formula & space group & system & method & remark & V/N [Å^3/atom] & measured \\
\hline
Ag6SiWO8 & R3, no. 146 & - & PET-OMat-S (machine-learned potential) & - & 16.0 & - \\
NiPdGeSi & Pm, no. 6 & biaxially strained by +3% in the (001) plane & GGA-PBEsol & - & 14.3 & - \\
cubic LiI & - & - & r²SCAN & doubtful & 26.9 & volume = 27.00 Å³/atom (diffraction) \\
WMoN2 (tungsten molybdenum nitride) & Pmm2, no. 25 & - & MACE-MPA-0 (machine-learned potential) & - & 9.9 & - \\
EuAgAs (europium silver arsenide) & P63/mmc, no. 194 & - & GGA-PBEsol & - & 22.3 & volume = 23.86 Å³/atom (diffraction) \\
intermetallic AgCuIn4 & I422, no. 97 & +1% axial strain in the [001] direction & vdW-DF-C09 & - & 20.8 & - \\
Al3P2As & P3m1, no. 156 & - & PET-MAD-S 1.6 (machine-learned potential) & - & 21.3 & - \\
intermetallic NbAl2 & I4/mmm, no. 139 & pressurized to 6 GPa & r²SCAN & - & 15.6 & - \\
In2PAs & Cm, no. 8 & - & GFN1-xTB (tight binding) & - & 27.2 & - \\
intermetallic MnBi & P63/mmc, no. 194 & - & PET-OMat-S (machine-learned potential) & - & 23.2 & volume = 24.50 Å³/atom (diffraction) \\
Ba2HfO4 & I4/mmm & -1% uniaxial strain along [001] & GGA-PBEsol & - & 16.4 & - \\
intermetallic Fe2CoZn & P4/mmm, no. 123 & - & GGA-PBE & - & 12.0 & - \\